How well do first-principles methods describe As2P2S7 (P21/c)?

### Volume
| source | value | notes |
|---|---|---|
| r²SCAN+rVV10 | 24.76 Å³/atom | calculated |
| measured | 25.00 Å³/atom | diffraction |